[DFT-PBE] orthorhombic Ta3CN2 (space group Amm2, no. 38), under biaxial strain of -1% in the (001) plane: density of states within about 0.2 eV of the Fermi level = 0.217 states/eV per atom, energy relative to the unstrained cell = 4.542 meV/atom, mean in-plane stress, positive in tension = -6.178 GPa
[DFT-PBEsol] glaserite-type K3NaSe2O8 (space group P-3m1), -1.5% uniaxial strain along [1-100]: volume = 15.8 Å³ per atom; vs experiment: unstrained K3NaSe2O8 (P-3m1): volume 16.29 Å³/atom (diffraction)
[DFT-PBEsol] tetragonal GaAuSb (space group P4/nmm, no. 129): formation energy = 0.06 eV per atom
[RPBE] monoclinic AuSbTe2O8 (space group P2, no. 3) (remark: doubtful: it includes the strain energy of another functional's geometry): formation energy = -0.59 eV per atom
[HSE06@PBE] monoclinic Mg3Zn3SSe5 (space group Cm, no. 8), under biaxial strain of +0.75% in the (001) plane: calculated band gap = 2.63 eV
[DFT-r2SCAN] hexagonal strontium hydride chloride (SrHCl) (space group P63/mmc, no. 194): volume = 19.9 Å³ per atom; vs experiment: SrHCl (P4/nmm): volume 19.50 Å³/atom (diffraction)
[PET-OMAD-S (machine-learned potential)] trigonal ordered Cd0.5Zn0.5S0.75Se0.25 (space group P3m1, no. 156): elastic constant C44 = 17.29 GPa
[WC] Ti3Nb3Ga2 (space group Pmm2): density of states within about 0.2 eV of the Fermi level = 1.316 states/eV per atom
[PBE+U] tetragonal Li4GdCu5Cd2 (space group P4/mbm, no. 127): volume = 16.0 Å³ per atom
[rev-vdW-DF2] orthorhombic ordered W0.75Mo0.25Se2 (space group Pmm2, no. 25): lattice constant a = 3.303 Å, lattice constant b = 13.07 Å, lattice constant c = 5.721 Å, density = 8.598 g/cm³, mean distance to the nearest neighbour = 2.544 Å, shortest distance from Se to its first shell of neighbours = 2.540 Å
[DFT (LDA)] rhombohedral Sc3GaO6 (space group R3, no. 146), under 4 GPa pressure: lattice constant a = 5.166 Å, lattice constant c = 13.69 Å, density = 4.731 g/cm³, mean distance to the nearest neighbour = 1.977 Å, shortest distance from O to its first shell of neighbours = 1.929 Å, longest distance from O to its first shell of neighbours = 2.157 Å
[PBE+D3] monoclinic LaCuSTe (space group P21/c, no. 14), under biaxial strain of +0.75% in the (010) plane: electron effective mass = 0.27 electron masses
[DFT (LDA)] Pb2BiTaO6 (space group Amm2), +3.38% shear strain between [001] and [100]: hole mass (harmonic mean over directions) = 0.602 m_e, energy relative to the unstrained cell = -0.496 meV/atom, shear stress = -0.191 GPa
[DFT-PBE] Ag6ZnSi (space group Pmm2), +2.25% biaxial strain in the (001) plane, other dimensions held: calculated band gap = 0.00 eV
[SevenNet-l3i5 (machine-learned potential)] tetragonal Fe2Co2N (space group P4/mmm, no. 123), under 10 GPa pressure: volume = 9.6 Å³ per atom
[DFT-r2SCAN] tetragonal Pb2MgSeTe2 (space group I4mm, no. 107): electron effective mass = 0.18 electron masses
[DFT-PBEsol] rhombohedral ordered Mg0.5Zn0.5Ga0.5Al1.5O4 (space group R3m, no. 160), under biaxial strain of -0.8% in the (0001) plane: lattice constant a = 5.707 Å, lattice constant c = 14.32 Å, density = 4.543 g/cm³, mean distance to the nearest neighbour = 1.923 Å, shortest distance from O to its first shell of neighbours = 1.909 Å, longest distance from O to its first shell of neighbours = 1.986 Å
[PET-OMat-S (machine-learned potential)] cubic vanadium dioxide (VO2) (space group Pa-3, no. 205), under 8 GPa pressure: volume = 9.2 Å³ per atom; vs experiment: VO2 (P21/c) at ambient pressure: volume 9.79 Å³/atom (diffraction)
[PET-OMAD-S (machine-learned potential)] trigonal silicon carbide (SiC) (space group P3m1, no. 156): bulk modulus = 213 GPa; vs experiment: SiC (phase not stated): bulk modulus 224 GPa
[DFT-PBEsol] cubic CoPb (space group Pm-3m, no. 221): magnetic moment = 0.48 μB per atom
[PBE0@PBE] ZrPtS4 (space group P2/m), -3% uniaxial strain along [010]: calculated smallest direct gap = 2.336 eV
[PBEsol+D3(BJ)] orthorhombic ordered AlSeCl0.5Br0.5 (space group Pmm2, no. 25): volume = 21.3 Å³ per atom
[DFT-PBE] orthorhombic Fe2Pt3Ni3 (space group Cmmm, no. 65): formation energy = -0.18 eV per atom
[DFT-PBEsol] rhombohedral RuCoSi4 (space group R-3m, no. 166): formation energy = -0.44 eV per atom
[DFT-PBEsol] ZnInGaTe4 (space group C2) (remark: doubtful: it relaxed to a cell whose proportions differ from the given one's by over 8%): elastic Debye temperature = 189.0 K
[GW (G0W0 from PBE)] CdI2-type hafnium diselenide, under biaxial strain of +3% in the (0001) plane: calculated smallest direct gap = 2.066 eV; vs experiment: unstrained HfSe2 (1T, P-3m1): smallest direct gap 2.02 eV (reflectivity)
[DFT-PBE] tetragonal Fe3Ir2Co3Ga2 (space group P4mm, no. 99): magnetic moment = 1.41 μB per atom
[HSE06@PBE] monoclinic GaAl2BAs4 (space group Cm, no. 8), +1.6% strain applied along the [100] axis: calculated smallest direct gap = 0.928 eV
[DFT-PBE] orthorhombic FeCoNi (space group Imm2, no. 44), under biaxial strain of +1% in the (001) plane: density of states within about 0.2 eV of the Fermi level = 1.162 states/eV per atom, mean Fermi velocity = 2.435 10⁵ m/s, spin polarisation near the Fermi level = -72.81 %, largest spin moment on one atom = 2.606 μB, energy relative to the unstrained cell = 2.451 meV/atom, mean in-plane stress, positive in tension = 3.599 GPa
[rev-vdW-DF2] monoclinic AlBSb2 (space group C2/m, no. 12): formation energy = 0.33 eV per atom
[DFT-PBEsol] GaAl3O6 (space group Cm): volume = 9.8 Å³ per atom
[DFT-PBEsol] orthorhombic BaPbTi2O6 (space group Amm2, no. 38), under biaxial strain of +0.75% in the (001) plane: calculated band gap = 2.25 eV